First-principles data

PBEsol run on Ca₂ZnN₂ (space group I4/mmm) finished: energy of formation = -0.8 eV per atom [expt.: formation enthalpy = -379 kJ/mol (298 K, calorimetry)]
PET-MAD-S 1.6+D3(BJ) (machine-learned potential) run on Ti₃F₆Br₅Cl (space group C2) finished: energy of formation = -2.6 eV per atom
PBE run on Ni₃Sn (space group P6₃/mmc) finished: energy of formation = -0.2 eV per atom [expt.: formation enthalpy = -97.3 kJ/mol (298 K)]
r²SCAN+rVV10 run on sulvanite-type Cu3TaS4 (space group P-43m) (remark: doubtful: it includes the strain energy of another functional's geometry) finished: energy of formation = -0.7 eV per atom
PBE run on ScBi₃O₄Se₂ (space group Amm2) finished: energy of formation = -1.4 eV per atom
PBEsol run on yttrium niobate (space group P2₁) finished: energy of formation = -3.2 eV per atom
PBE run on SnPbSi₆ (space group R3m) finished: energy of formation = 0.2 eV per atom
PBEsol run on K₂NaNb₃S₉ (space group P3m1) (remark: doubtful: it includes the strain energy of another functional's geometry) finished: energy of formation = -0.9 eV per atom